Calculations on C5 Si4 Sn1 in Cm, No. 8 with GFN1-xTB (tight binding) (remark: doubtful) yield a hole effective mass mh* harmonically averaged over directions of 0.921 m_e.
Calculations on zinc-blende ZnS in F-43m, No. 216 (under uniaxial strain of +2% in the [111] direction, other dimensions fixed) with LDA (remark: doubtful) yield a uniaxial stress (tension positive) of 2.914 GPa.
Calculations on Bi1 Br3 Cu1 Rb4 in P-6m2, No. 187 with RPBE yield a volume per atom of 51.4 Å3/atom.
With SevenNet-0 (machine-learned potential), we obtain for O4 Si1 Sn1 in P2, No. 3 (ε_biax = -2% in the (001) plane) an energy relative to the unstrained structure of 1.788 meV/atom and a ⟨σ∥⟩ (tension positive) of -0.909 GPa.
With CHGNet 0.3.0 (machine-learned potential), we obtain for spinel CdIn2O4 in Fd-3m (-3% biaxial strain in the (110) plane) a volume per atom of 14.1 Å3/atom. Experimentally, unstrained CdIn2O4 (Fd-3m) has a volume of 13.75 Å³/atom (diffraction).
With HSE06@PBE, we obtain for MgCd2O3 in P-3m1 (+1% biaxial strain in the (0001) plane) a calculated band gap of 1.80 eV.
Calculations on Al5 B1 N6 in R3, No. 146 with MACE-MPA-0 (machine-learned potential) yield a volume per atom of 9.7 Å3/atom.
With PET-OMAD-S (machine-learned potential), we obtain for Ge3 O8 Si1 in Cmmm, No. 65 (ε_biax = +3% in the (001) plane) a volume per atom of 9.4 Å3/atom.
With SevenNet-l3i5 (machine-learned potential), we obtain for Cd1 O6 Si2 Zn1 in R3, No. 146 a c44 of 29.26 GPa, a Poisson's ratio (Voigt–Reuss–Hill average) of 0.289, a polycrystalline longitudinal elastic wave velocity vl of 6.130 km s⁻¹, a transverse sound velocity vt of the polycrystalline aggregate of 3.337 km s⁻¹ and a Debye temperature derived from elastic moduli of 504.4 K.
Calculations on Ga3 In1 N5 Y1 in Imm2, No. 44 with PBEsol yield an electron band mass of 0.36 m_e.
Calculations on Mg1 O4 Zn3 in P3m1, No. 156 (ε_biax = -1% in the (0001) plane) with rigid-ion Morse (force field) yield an energy relative to the unstrained structure of 1.336 meV/atom and a ⟨σ∥⟩ (tension positive) of -1.850 GPa.
Calculations on MgGa2O4 in I4/mmm with r2SCAN+rVV10 yield a volume per atom of 10.3 Å3/atom.
Calculations on In2 S1 Se1 in P6_3mc, No. 186 with LDA yield a hole effective mass mh* harmonically averaged over directions of 0.166 m_e.
Calculations on Al1 As1 Ga2 P2 in Imm2, No. 44 with PBE (remark: without LO-TO splitting) yield a maximum zone-center phonon frequency (no LO-TO splitting) of 411 cm⁻¹.
With PET-OMAD-S (machine-learned potential), we obtain for Cd3SnS4 in Pm-3m a G_Hill of 31.99 GPa, a modulus of elasticity (Hill average) of 83.85 GPa, a Poisson's ratio (Voigt–Reuss–Hill average) of 0.310, a polycrystalline longitudinal elastic wave velocity vl of 4.434 km s⁻¹, a transverse sound velocity vt of the polycrystalline aggregate of 2.325 km s⁻¹ and a Debye temperature derived from elastic moduli of 282.9 K.
Calculations on B2 Ca1 Cr1 O6 in R-3, No. 148 with PET-OMat-S (machine-learned potential) yield a c44 of 41.30 GPa, a Poisson's ratio (Voigt–Reuss–Hill average) of 0.305, a polycrystalline longitudinal elastic wave velocity vl of 7.417 km s⁻¹, a transverse sound velocity vt of the polycrystalline aggregate of 3.930 km s⁻¹ and a Debye temperature derived from elastic moduli of 596.7 K.